Simulation summary

SmOCl (space group P4/nmm) was studied in r2SCAN meta-GGA, where its maximum local spin moment equals 4.929 μ_B.
Within rev-vdW-DF2, hexagonal Mo1 Se2 Te2 W1 (space group P6̄m2) is found to have a bulk modulus B of 46 GPa.
Within r2SCAN+rVV10, the (0001) surface of LuAl3 (space group P63/mmc) (9.2 Å film) is found to have a work function φ of 4.09 eV.
the (001) cubic Ga1 Mo4 S8 surface (space group F4̄3m) (slab thickness = 4.8 Å) was studied in r2SCAN+D3(BJ)-ATM (remark: doubtful: it includes the strain energy of another functional's geometry), where its specific surface energy equals 0.64 J/m2.
the (112̄0) rhombohedral Ag1 Co1 surface (space group R3̄m) (slab thickness = 9.5 Å) was studied in WC, where its magnetic moment equals 0.90 μB per atom.
V_N (q = 0) (next to 3 Ga and 1 In) in monoclinic Al2 Ga2 In1 N5 (space group Cm) (30-atom supercell, referenced to the pure elements) was studied in PET-OMat-S (machine-learned potential), where its E_f equals 2.36 eV.
In experiments on NbC (Fm-3m), the work function is 4.02 eV (298 K). Within DFT (PBE), the (110) rock-salt niobium(IV) carbide surface (space group Fm3̄m) (slab thickness = 14.3 Å) is found to have a work function φ of 3.88 eV.
Within SCAN, the (100) surface of PtPdGeSi (space group Pmn21) (5.4 Å film) is found to have a density of states within about 0.2 eV of the Fermi energy of 0.460 states/eV per atom.
rhombohedral Bi2 O6 Sn1 Zn1 (space group R3) was studied in DFT (PBEsol), where its a-axis lattice constant equals 5.712 Å and its lattice parameter c equals 14.20 Å.
P_Se (q = 0) (4-fold site) in monoclinic Na1 P1 Se2 (space group C2/m) (simulation box of 32 atoms) was studied in r2SCAN meta-GGA, where its total spin magnetic moment of the cell equals 1 μ_B and its maximum local spin moment equals 0.164 μ_B.
Within DFT-LDA, Ga_Si (site 4 of 5) in monoclinic Co4 Ni1 Si10 (space group C2/m) (1 of 30 replaced) is found to have a density of states within about 0.4 eV of the Fermi energy of 0.318 states/eV per atom.
The (110) surface of WGeSi (space group I4mm) (6.9 Å film) was studied in rev-vdW-DF2, where its work function φ equals 4.57 eV.
In experiments on Al (fcc, Fm-3m), the mean surface energy is 1.14 J/m². Within MEAM (force field), the (111) alpha-aluminium surface (slab thickness = 16.2 Å) is found to have a specific surface energy of 0.63 J/m2.
In the lab, Rb2Te (phase not stated) shows a band gap of 3.3 eV. Within PW91, antifluorite Rb2Te (space group Fm-3m) is found to have a calculated largest energy gap near the Fermi level of 1.984 eV and a calculated HOMO-LUMO gap of 1.984 eV.
V_O (q = 0) in rutile stannic oxide (24-atom host supercell, Sn-rich regime) was studied in DFT (PBEsol), where its E_f equals 1.48 eV.
When GaSe (P-6m2) is measured, the ionisation energy is 5.4 eV (ultraviolet photoemission in ultrahigh vacuum). Within rev-vdW-DF2, a sheet of gamma-GaSe (space group R3m) (4 layers) (remark: doubtful) is found to have an ionization potential of 5.47 eV.